Calculated properties

We ran HSE06 hybrid DFT on LiWO3(OH)·H2O (P21) and found that its theoretical least direct gap is 3.79 eV.
We ran r²SCAN, from the optical spectrum on Cu3Au-type Cu3Pt and found that its plasma energy of the free electrons is 6.82 eV.
Experiment gives LiF (Fm-3m) a density of 2.635 g/cm³ (298 K) and a cohesive energy of 852 kJ/mol, or 4.42 eV per atom (atomization energy of the solid, per formula unit). When rock-salt lithium fluoride is calculated with r²SCAN+rVV10, the density is 2.75 g/cm³, the energy above competing phases is -767 meV/atom and the cohesive energy is 4.46 eV/atom.
Experiment gives Zn4Si2O7(OH)2·H2O (Imm2) a volume of 11.48 Å³/atom (diffraction). We ran r2SCAN meta-GGA on hemimorphite (Zn4Si2O7(OH)2·H2O) and found that its volume is 11.5 Å³ per atom.